Calculated properties

compound & space group & system & observed & theory & result \\
\hline
In$_2$AlN$_3$ & P3m1, #156 & biaxially strained by +2% in the (0001) plane & - & PBE & lattice parameter a 3.485 Å; unit cell dimension c 16.59 Å; ρ$_{calc}$ 5.685 g/cm^3; mean nearest-neighbour (NN) spacing 2.050 Å; shortest Al nearest-neighbour distance 1.887 Å; maximum distance from Al to its first-shell neighbors 2.075 Å \\
mariinskite (beryllium chromite) & - & - & a = 4.555, b = 9.792, c = 5.665 Å (olivine-type orthorhombic, 295 K, Pbnm setting, synchrotron X-ray powder diffraction, on the paper's own axes) & PBE+U & lattice parameter a 9.985 Å; b 5.809 Å; unit cell dimension c 4.600 Å \\
Y6ScGaN8 & P2/m & +2.4% biaxial strain in the (001) plane & - & PBEsol & lattice parameter a 6.006 Å; b 3.428 Å; unit cell dimension c 10.89 Å; ρ$_{calc}$ 5.712 g/cm^3; mean nearest-neighbour (NN) spacing 2.364 Å; shortest N nearest-neighbour distance 2.280 Å \\
Cs$_2$Zn$_3$N$_2$S & P6/mmm, #191 & - & - & LDA & lattice parameter a 6.148 Å; unit cell dimension c 6.635 Å; ρ$_{calc}$ 3.991 g/cm^3; mean nearest-neighbour (NN) spacing 2.382 Å \\